Computed values

1. AgAuCdGeTe4 in I-4: GAM cell volume per atom 35.2 Å^3/atom
2. ordered MgZn0.5Cd0.5In in P-4m2: PET-OMat-S (machine-learned potential) cell volume per atom 24.2 Å^3/atom
3. ordered Mg0.25Hg0.25Zn0.25Cd0.25Te in Cm: PET-OMat-S (machine-learned potential) cell volume per atom 34.3 Å^3/atom
4. ordered CaCu2Te1.5Se0.5 in Cm: r²SCAN cell volume per atom 22.7 Å^3/atom
5. IrNb3 in Pm-3n, biaxial ε_∥ = -0.5%, (001) plane: vdW-DF3-opt1 cell volume per atom 16.7 Å^3/atom; vs lab value: unstrained IrNb3 (Pm-3n): volume 16.92 Å³/atom (diffraction)
6. Sn3Rh3Zr3Li2Na in Imm2, at 6 GPa: PET-MAD-S 1.6+D3(BJ) (machine-learned potential) cell volume per atom 16.2 Å^3/atom
7. ordered In0.625Al0.125Ga0.25N in Cm: HISS cell volume per atom 13.4 Å^3/atom
8. AlGa2AsSb2 in I-4m2: GGA-PBEsol cell volume per atom 21.3 Å^3/atom
9. ordered Mg0.4Cd0.4Hg0.2Te in R3m, biaxial ε_∥ = -2.4%, (0001) plane: AM05 cell volume per atom 33.8 Å^3/atom
10. ordered In0.5Al0.5Sb in P-4m2, biaxial ε_∥ = -1.6%, (001) plane: HSE cell volume per atom 31.5 Å^3/atom
11. HfCd5MgO8 in Immm: GGA-PBEsol cell volume per atom 13.2 Å^3/atom
12. SrCuSi in I41md: AM05 cell volume per atom 21.6 Å^3/atom
13. Cs2AgBiBr6 in Fm-3m, at 4 GPa: BLYP cell volume per atom 34.9 Å^3/atom
14. MoMnAl in I4mm: HISS cell volume per atom 13.2 Å^3/atom
15. ZnBeSeTe in Pmm2, uniaxial strain ∥ [001]: +1.5%: r²SCAN cell volume per atom 22.8 Å^3/atom
16. SrSi2 (strontium disilicide) in Pnma: r²SCAN cell volume per atom 25.9 Å^3/atom; vs lab value: SrSi2 (P4332): volume 23.26 Å³/atom (diffraction)
17. NaGaVO4 in I-4: MACE-MPA-0 (machine-learned potential) cell volume per atom 16.0 Å^3/atom
18. TaY3O7 in Cmcm: BEEF-vdW cell volume per atom 13.5 Å^3/atom; vs lab value: TaY3O7 (C2221): volume 13.17 Å³/atom (diffraction)
19. SrTiF6 in R-3m, -1.5% biaxial strain in the (0001) plane: r²SCAN cell volume per atom 12.6 Å^3/atom
20. Zn2CdS3 in I-4m2, biaxial ε_∥ = +1.5%, (001) plane: PET-OMAD-S (machine-learned potential) cell volume per atom 21.2 Å^3/atom
21. AuIrPdTi in I-4m2: r²SCAN cell volume per atom 15.3 Å^3/atom
22. ordered Mg0.25Cd0.5Hg0.25S in Pm, uniaxial strain ∥ [001]: +2.4%: DFT-LDA cell volume per atom 24.2 Å^3/atom
23. In2AgNb in P4/mmm: MACE-MPA-0 (machine-learned potential) cell volume per atom 19.6 Å^3/atom
24. BaGa2O4 (barium gallate) in Ama2: PBEsol+D3 cell volume per atom 15.5 Å^3/atom